DFT results

With DFT (LDA), we obtain for ScNiP (F-43m) a Hill-averaged Poisson ratio of 0.270, a longitudinal sound velocity vl (polycrystalline) of 7.274 km/s, a transverse elastic wave velocity in the polycrystal of 4.081 km/s and an elastic Debye temperature θD of 556.2 K.

With AM05, we obtain for CsSrI3 (Pm-3m) a Hill-averaged Poisson ratio of 0.318, a longitudinal sound velocity vl (polycrystalline) of 2.562 km/s, a transverse elastic wave velocity in the polycrystal of 1.323 km/s and an elastic Debye temperature θD of 119.2 K.

Calculations on spinel Co2TiO4 (Fd-3m) with DFT (PBEsol) yield a Hill-averaged Poisson ratio of 0.380, a longitudinal sound velocity vl (polycrystalline) of 7.126 km/s, a transverse elastic wave velocity in the polycrystal of 3.134 km/s and an elastic Debye temperature θD of 485.1 K. As measured, it has a longitudinal speed of sound of 6.97 km/s (spinel, polycrystal) and a transverse speed of sound of 3.56 km/s (spinel, polycrystal).

With DFT (PBEsol), we obtain for cubic SrTiO3 a Hill-averaged Poisson ratio of 0.238, a longitudinal sound velocity vl (polycrystalline) of 8.148 km/s, a transverse elastic wave velocity in the polycrystal of 4.777 km/s and an elastic Debye temperature θD of 692.4 K. Experimentally, it has a Poisson's ratio of 0.236, a longitudinal speed of sound of 8.029 km/s (perovskite, 298 K, Hill average of single-crystal elastic constants, ultrasonic pulse), a transverse speed of sound of 4.77 km/s (perovskite, isotropic aggregate) and a Debye temperature of 689.6 K (perovskite, 298 K, from elastic constants, from room-temperature elastic constants).

Calculations on MoZn3 (Pm-3m) (in the TiZn3 lattice) with DFT (PBE) yield a Hill-averaged Poisson ratio of 0.252, a longitudinal sound velocity vl (polycrystalline) of 4.960 km/s, a transverse elastic wave velocity in the polycrystal of 2.858 km/s and an elastic Debye temperature θD of 382.4 K.

With PBE+U, we obtain for half-Heusler VFeSb a Hill-averaged Poisson ratio of 0.325, a longitudinal sound velocity vl (polycrystalline) of 5.505 km/s, a transverse elastic wave velocity in the polycrystal of 2.801 km/s and an elastic Debye temperature θD of 369.5 K.

Calculations on B2 YZn (Pm-3m) with DFT (LDA) yield a Hill-averaged Poisson ratio of 0.293, a longitudinal sound velocity vl (polycrystalline) of 4.443 km/s, a transverse elastic wave velocity in the polycrystal of 2.406 km/s and an elastic Debye temperature θD of 290.2 K. Experiment gives it a Debye temperature of 307 K (from the elastic constants, on a single crystal).

With DFT (PBEsol), we obtain for cubic HfO2 (Fm-3m) a Hill-averaged Poisson ratio of 0.307, a longitudinal sound velocity vl (polycrystalline) of 6.261 km/s, a transverse elastic wave velocity in the polycrystal of 3.304 km/s and an elastic Debye temperature θD of 501.6 K. Measurements on HfO2 (P21/c) find a Debye temperature of 484 K (polycrystal, from elastic constants, from sonic-resonance elastic moduli). Measurements on HfO2 (phase not stated) find a Poisson's ratio of 0.2.

With DFT (r2SCAN), we obtain for Ca2Si (Fm-3m) a Hill-averaged Poisson ratio of 0.217, a longitudinal sound velocity vl (polycrystalline) of 6.235 km/s, a transverse elastic wave velocity in the polycrystal of 3.749 km/s and an elastic Debye temperature θD of 394.3 K.

With DFT (PBEsol), we obtain for CoTiCu2 (Pmmm) a Hill-averaged Poisson ratio of 0.360, a longitudinal sound velocity vl (polycrystalline) of 5.567 km/s, a transverse elastic wave velocity in the polycrystal of 2.604 km/s and an elastic Debye temperature θD of 383.1 K.

Calculations on cubic AlF3 with DFT (PBE) yield a Hill-averaged Poisson ratio of 0.246, a longitudinal sound velocity vl (polycrystalline) of 8.887 km/s, a transverse elastic wave velocity in the polycrystal of 5.156 km/s and an elastic Debye temperature θD of 739.6 K.

With WC, we obtain for NbFeSb half-Heusler a Hill-averaged Poisson ratio of 0.296, a longitudinal sound velocity vl (polycrystalline) of 5.829 km/s, a transverse elastic wave velocity in the polycrystal of 3.135 km/s and an elastic Debye temperature θD of 404.4 K. Experimentally, it has a Debye temperature of 375 K (polycrystal, calorimetric, C/T vs T² fit below 11 K).